| Compound | Symmetry | Functional | Remark | net magnetic moment μ [μB per atom] | measured |
|---|---|---|---|---|---|
| tetragonal GdRh2Si2 | I4/mmm | rVV10 | in its own antiferromagnetic order | 0.00 | - |
| gamma-Ni31Si12 | - | DFT-LDA | - | 0.00 | - |
| chalcanthite (CuSO4·5H2O) | - | HSE06+D3 | - | 0.05 | - |
| KYbSiS4 | P21 | GGA-PBEsol | - | 0.12 | - |
| rutile-type iridium oxide | - | revPBE | - | 0.00 | - |
| Eu2O2(SO4) | C2/c | r2SCAN+rVV10 | - | 1.33 | - |
| orthorhombic gadolinium monosilicide (GdSi) | Pnma | r2SCAN0 | - | 3.88 | saturation moment per atom = 3.65 μB (single crystal, in a saturating field, 4.2 K, pulsed-field magnetization up to 40 T) |
| CdI2-type cobalt(II) bromide | - | revPBE+D3 | D3 may have made this false; in its own antiferromagnetic order | 0.00 | - |
| hexagonal BaO11V6 | P63/mmc | HSE | - | 0.56 | - |
| cubic perovskite TlMnCl3 | Pm-3m | r2SCAN+rVV10 | in its own antiferromagnetic order | 0.00 | - |
| L12 Pd3Y | - | MS2 | - | 0.00 | - |
| M-type hexaferrite BaFe12O19 | - | HSE06+D3 | D3 may have made this false | 0.62 | saturation moment per atom = 0.616 μB (M-type magnetoplumbite) |
| Heusler MnRh2Sn | - | r²SCAN | - | 1.26 | saturation moment per atom = 0.775 μB (L21, spontaneous magnetisation at 4.2 or 5 K) |
| L12 FePd3 | Pm-3m | MS2 | - | 1.12 | saturation moment per atom = 1.147 μB (experimental moment per unit cell) |
| half-Heusler IrMnSn | - | BLYP | in its own antiferromagnetic order | 0.00 | - |
| EuF3 | Pnma | RPBE | it relaxed far from the starting structure | 1.50 | - |